Calculated properties

## Tl3SCl in C2/m, neutral Tl interstitial, 30-atom cell
MS1 results
calculated width of the largest electronic gap close to E$_F$: 0.353 eV
calculated ε(lowest unoccupied) − ε(highest occupied): 0.000 eV

## alpha-quartz GeO$_2$ in P3$_1$21, Fe$_\text{Ge}$, 1 in 9
DD-r²SCANH results
calculated width of the largest electronic gap close to E$_F$: 3.876 eV
calculated ε(lowest unoccupied) − ε(highest occupied): 3.876 eV
net spin magnetic moment per cell: 4 μ_B
maximum local spin moment: 3.491 μ_B
experiment: undoped GeO2 (hexagonal, quartz type, P3121): band gap = 6.6 eV

## BiIn$_3$Se$_6$ in P2$_1$/m, Sn$_\text{In}$ (site 2 of 3), 1 in 12
BEEF-vdW results
calculated width of the largest electronic gap close to E$_F$: 0.480 eV
calculated ε(lowest unoccupied) − ε(highest occupied): 0.000 eV

## Ag$_3$VTe$_4$ in Pmn2$_1$
HSEsol results
remark: doubtful
calculated width of the largest electronic gap close to E$_F$: 0.725 eV
calculated ε(lowest unoccupied) − ε(highest occupied): 0.725 eV

## Ga$_5$Al$_3$P$_6$As$_2$ in Cm, Pb$_\text{Al}$ (next to 3 As and 1 P), 1 in 6
TM results
calculated width of the largest electronic gap close to E$_F$: 0.755 eV
calculated ε(lowest unoccupied) − ε(highest occupied): 0.000 eV

## Li$_2$SrSnSe$_4$ in I$\bar{4}$2m, Na$_\text{Li}$, 1 in 8
HSE results
calculated width of the largest electronic gap close to E$_F$: 2.674 eV
calculated ε(lowest unoccupied) − ε(highest occupied): 2.674 eV

## FeCl$_3$ in P1, Se$_\text{Cl}$ (site 3 of 6), 1 in 24
HSE06+D3(BJ) results
calculated width of the largest electronic gap close to E$_F$: 1.976 eV
calculated ε(lowest unoccupied) − ε(highest occupied): 1.976 eV
net spin magnetic moment per cell: 1 μ_B
maximum local spin moment: 3.953 μ_B

## Cd$_2$HgZnSe$_4$ in Amm2, neutral V$_\text{Se}$ (next to 2 Cd and 2 Zn), 32-atom cell
GW (G0W0 from r²SCAN) results
calculated width of the largest electronic gap close to E$_F$: 1.215 eV
calculated ε(lowest unoccupied) − ε(highest occupied): 1.215 eV

## CaGa$_2$O$_4$ in Fd$\bar{3}$m, Na$_\text{Ca}$, 1 in 4
HSE results
calculated width of the largest electronic gap close to E$_F$: 3.580 eV
calculated ε(lowest unoccupied) − ε(highest occupied): 0.000 eV
net spin magnetic moment per cell: 1 μ_B
maximum local spin moment: 0.246 μ_B

## corundum-type Ga$_2$O$_3$
N12 results
calculated width of the largest electronic gap close to E$_F$: 3.052 eV
calculated ε(lowest unoccupied) − ε(highest occupied): 3.052 eV
experiment: band gap = 5.1 eV (α, corundum)

## NaNiSO$_4$F in C2/c, neutral V$_\text{Na}$, 32-atom cell
HSE results
remark: not the ground state
calculated width of the largest electronic gap close to E$_F$: 3.885 eV
calculated ε(lowest unoccupied) − ε(highest occupied): 0.346 eV
net spin magnetic moment per cell: 7 μ_B
maximum local spin moment: 1.744 μ_B

## CsSrBiBr$_6$ in P312
DD-r²SCANH results
calculated width of the largest electronic gap close to E$_F$: 6.088 eV
calculated ε(lowest unoccupied) − ε(highest occupied): 6.088 eV

## Ga$_6$P$_5$As in P2, neutral V$_\text{Ga}$ (next to 1 As and 3 P), 24-atom cell
GGA-PBEsol results
remark: doubtful: it relaxed to a cell whose proportions differ from the given one's by over 8%
calculated width of the largest electronic gap close to E$_F$: 1.111 eV
calculated ε(lowest unoccupied) − ε(highest occupied): 0.000 eV

## SnSb$_2$Te$_4$ in R$\bar{3}$m, vanadium at the Sb position, 1 in 8
HSEsol results
calculated width of the largest electronic gap close to E$_F$: 0.399 eV
calculated ε(lowest unoccupied) − ε(highest occupied): 0.000 eV
maximum local spin moment: 2.573 μ_B

## Li$_4$SSe in P4/mmm, Cl$_\text{S}$, 1 in 4
HSE results
calculated width of the largest electronic gap close to E$_F$: 3.592 eV
calculated ε(lowest unoccupied) − ε(highest occupied): 0.000 eV

## AlSBr in C2/m, Ge$_\text{Al}$, 1 in 12
rVV10 results
calculated width of the largest electronic gap close to E$_F$: 1.694 eV
calculated ε(lowest unoccupied) − ε(highest occupied): 0.113 eV

## AcScO3 in R-3c, neutral O vacancy, 40-atom cell
HISS results
calculated width of the largest electronic gap close to E$_F$: 3.685 eV
calculated ε(lowest unoccupied) − ε(highest occupied): 2.488 eV

## Al$_6$NAsSb$_4$ in C2, neutral N$_\text{i}$, 36-atom cell
HSE results
calculated width of the largest electronic gap close to E$_F$: 0.272 eV
calculated ε(lowest unoccupied) − ε(highest occupied): 0.000 eV

## Al$_2$PAs in Pca2$_1$
TM results
calculated width of the largest electronic gap close to E$_F$: 0.876 eV
calculated ε(lowest unoccupied) − ε(highest occupied): 0.876 eV

## MgCdZnO3 in C2/m, neutral Zn-on-Cd antisite, 36-atom cell
DD-RSH-CAM results
calculated width of the largest electronic gap close to E$_F$: 3.504 eV
calculated ε(lowest unoccupied) − ε(highest occupied): 3.504 eV

## chalcopyrite AgInS$_2$ in I$\bar{4}$2d, As$_\text{In}$, 1 in 10
DD-RSH-CAM results
calculated width of the largest electronic gap close to E$_F$: 1.604 eV
calculated ε(lowest unoccupied) − ε(highest occupied): 1.604 eV
experiment: undoped AgInS2 (chalcopyrite, I-42d): band gap = 1.87 eV (300 K)

## MgCdSSe in Cm
r²SCAN+D3(BJ)-ATM results
calculated width of the largest electronic gap close to E$_F$: 2.173 eV
calculated ε(lowest unoccupied) − ε(highest occupied): 2.173 eV

## 4H-ZnS, Be$_\text{Zn}$ (site 1 of 2), 1 in 16
HSE results
calculated width of the largest electronic gap close to E$_F$: 3.449 eV
calculated ε(lowest unoccupied) − ε(highest occupied): 3.449 eV
experiment: undoped ZnS (4H, P63mc): band gap = 3.85 eV

## Bi2Sb4Se3Te6 in P1, As substituting for Se (next to 1 Bi and 5 Sb), 1 in 6
HSE06+D3(BJ) results
calculated width of the largest electronic gap close to E$_F$: 0.323 eV
calculated ε(lowest unoccupied) − ε(highest occupied): 0.000 eV

## H$_4$CoO$_2$Br$_2$ in C2/m
LDA results
calculated width of the largest electronic gap close to E$_F$: 0.649 eV
calculated ε(lowest unoccupied) − ε(highest occupied): 0.033 eV

## SrSnO$_3$ in Imma
HSEsol results
calculated width of the largest electronic gap close to E$_F$: 3.382 eV
calculated ε(lowest unoccupied) − ε(highest occupied): 3.382 eV
experiment: SrSnO3 (Pnma): band gap = 3.9 eV (powder, 295 K, UV-Vis-NIR reflectance)

## Si2C3 in Cm
GGA-PBEsol results
calculated width of the largest electronic gap close to E$_F$: 0.427 eV
calculated ε(lowest unoccupied) − ε(highest occupied): 0.427 eV

## ScInGaN$_3$ in C2, neutral In$_\text{Ga}$ (site 2 of 2), 36-atom cell
LDA results
calculated width of the largest electronic gap close to E$_F$: 1.859 eV
calculated ε(lowest unoccupied) − ε(highest occupied): 1.859 eV

## CdI2-type SiS2 in P-3m1, Re substituting for Si, 1 in 24
rVV10 results
remark: doubtful
calculated width of the largest electronic gap close to E$_F$: 0.249 eV

## BeZnTe$_2$ in Cm
TASK results
calculated width of the largest electronic gap close to E$_F$: 3.022 eV
calculated ε(lowest unoccupied) − ε(highest occupied): 3.022 eV

## Ge$_3$As$_2$P in C2/m, neutral V$_\text{Ge}$ (next to 3 As and 1 Ge), 36-atom cell
HSE06+D3(BJ) results
remark: doubtful: the cell, or its vacuum, may be too small for this result
calculated width of the largest electronic gap close to E$_F$: 0.326 eV
calculated ε(lowest unoccupied) − ε(highest occupied): 0.000 eV

## 4H-SnS2 in P63mc, Hf substituting for Sn, 25% Hf
HSE results
calculated width of the largest electronic gap close to E$_F$: 1.997 eV
calculated ε(lowest unoccupied) − ε(highest occupied): 1.997 eV
experiment: undoped SnS2 (4-layer polytype, P63mc): band gap = 2.22 eV (optical absorption)